* RbHClF (R3m, no. 160): r2SCAN meta-GGA (remark: without LO-TO splitting) highest Γ-point phonon frequency 2474 cm-1
* K$_{2}$CO$_{2}$(CO$_{3}$) (Amm2, no. 38): r2SCAN meta-GGA (remark: without LO-TO splitting) highest Γ-point phonon frequency 2402 cm-1
* tellurium dioxide (TeO$_{2}$) (P3$_{2}$21, no. 154): r2SCAN meta-GGA (remark: without LO-TO splitting) highest Γ-point phonon frequency 770 cm-1; vs experiment: TeO2 (P43212): highest zone-centre phonon 786 cm⁻¹ (single crystal, 85 K, Raman scattering)
* AgPbMgF$_{5}$ (C2/c, no. 15): r2SCAN meta-GGA (remark: without LO-TO splitting) highest Γ-point phonon frequency 545 cm-1
* Be(N3)2 (P42/m): r2SCAN+rVV10 (remark: without LO-TO splitting) highest Γ-point phonon frequency 2310 cm-1
* Zr$_{2}$WO$_{6}$F$_{2}$ (Cmm2, no. 35): r2SCAN+rVV10 (remark: without LO-TO splitting) highest Γ-point phonon frequency 893 cm-1
* Sn2TaF9 (P-3m1): HSE06 hybrid DFT (remark: without LO-TO splitting) highest Γ-point phonon frequency 695 cm-1
* Ra$_{2}$PdZrO$_{6}$ (Fm$\bar{3}$m, no. 225): r2SCAN meta-GGA (remark: without LO-TO splitting) highest Γ-point phonon frequency 700 cm-1
* wolframite-type zinc molybdate: r2SCAN meta-GGA (remark: without LO-TO splitting) highest Γ-point phonon frequency 878 cm-1; vs experiment: highest zone-centre phonon 878 cm⁻¹ (powder, FT-Raman)
* K2CuTaO4 (P4/mmm): r2SCAN meta-GGA (remark: without LO-TO splitting) highest Γ-point phonon frequency 843 cm-1
* AgC4N3 (R-3c): r2SCAN meta-GGA (remark: without LO-TO splitting) highest Γ-point phonon frequency 2248 cm-1
* Ba3O2(O2) (Imm2): r2SCAN meta-GGA (remark: without LO-TO splitting) highest Γ-point phonon frequency 946 cm-1
* MgBe$_{4}$S$_{5}$ (P2$_{1}$, no. 4): r2SCAN meta-GGA (remark: without LO-TO splitting) highest Γ-point phonon frequency 603 cm-1
* BiCl$_{2}$F (Pnma, no. 62): r2SCAN+rVV10 (remark: without LO-TO splitting) highest Γ-point phonon frequency 415 cm-1
* K$_{3}$Al$_{2}$V$_{3}$O$_{12}$ (Ia$\bar{3}$d, no. 230): r2SCAN meta-GGA (remark: without LO-TO splitting) highest Γ-point phonon frequency 932 cm-1
* palladium selenite (PdSeO$_{3}$) (C2/m, no. 12): r2SCAN+rVV10 (remark: without LO-TO splitting) highest Γ-point phonon frequency 810 cm-1